DFT results

When CsRbBr2F2 (space group Cmcm) is calculated with HSE06, the bulk modulus B is 18 GPa.
As measured, Bi2Te3 (R-3m) has a volume of 33.87 Å³/atom (diffraction). When Bi2Te3 (space group R3m) is calculated with PET-OMat-S+D3(BJ) (machine-learned potential), the atomic volume is 34.1 Å3/atom.
We ran WC on the (11-20) surface of V3Ru4Zn (space group R-3m) (10.5 Å film) and found that its density of electronic states g(E) within roughly 0.2 eV on either side of the Fermi level is 0.760 states/eV per atom.
When orthorhombic TaCrFe₂Ir₁₂ (space group Pmm2, No. 25) is calculated with PBEsol (remark: not the ground state), the net magnetic moment μ is 0.44 μB/atom.